First-principles data

TiPtP2Cl2 (space group No. 10) / MACE-MPA-0 (machine-learned potential) / formation energy: -0.47 eV per atom
purple plague (AuAl2) (space group No. 225), external pressure of 16 GPa / PBEsol / lattice constant a: 5.789 Å / density: 8.591 g/cm³ / mean distance to the nearest neighbour: 2.507 Å / shortest distance from Au to its first shell of neighbours: 2.507 Å / longest distance from Au to its first shell of neighbours: 2.507 Å / change in volume: -10.24 %; vs experiment: AuAl2 (C1, Fm-3m) at ambient pressure: density 7.5 g/cm³; AuAl2 (cF12, Fm-3m) at ambient pressure: a = 5.997 Å
LiWO3 (space group No. 167), constrained to the LiOsO3 lattice / PBE / density of states within about 0.2 eV of the Fermi level: 0.307 states/eV per atom
V3Te4 (space group No. 176) / r2SCAN / volume: 23.5 Å³ per atom; vs experiment: V3Te4 (C2/m): volume 22.29 Å³/atom (diffraction)
wurtzite boron phosphide (space group No. 186) / LAK / formation energy: -0.48 eV per atom; vs experiment: BP (F-43m): formation enthalpy -115 kJ/mol (give or take 0.024, from β-rhombohedral boron and white phosphorus, at 298 K, by fluorine combustion calorimetry)
InAlP2 (space group No. 160), uniaxial strain ε = +1.2% along [11-20] / HSE03 / computed band gap: 1.69 eV; vs experiment: Al0.5In0.5P (alloy, F-43m): smallest direct gap 2.61 eV (film, 6e+17 carriers per cm³, p-type cladding layer in laser structure, photoreflectance)
WVS2Se2 (space group No. 156), +1% isotropic strain within the (0001) plane / PBE+D3(BJ) / strain normal to the (0001) plane: -0.358 %
GaAl2P3 (space group No. 156) / LDA / lowest optical phonon at the zone centre (negative if imaginary): 80.98 cm⁻¹
BeZnSnGeP4 (space group I-4), +2.25% shear strain between [001] and [110] / SevenNet-0+D3(BJ) (machine-learned potential) / energy relative to the unstrained cell: 1.025 meV/atom / shear stress: 0.762 GPa
scandium tantalate (ScTaO4) (space group No. 36), [010] axis strained by +3%, remaining dimensions unchanged / PBEsol / energy relative to the unstrained cell: 5.669 meV/atom / uniaxial stress, positive in tension: 5.419 GPa
HfTa5C6 (space group No. 164), uniaxial strain ε = -1.2% along [0001] / PBEsol / mean transverse strain: 0.312 %
Tm6Ni2Sb (space group No. 71) / PBE / lattice constant a: 9.106 Å / lattice constant b: 9.590 Å / lattice constant c: 10.06 Å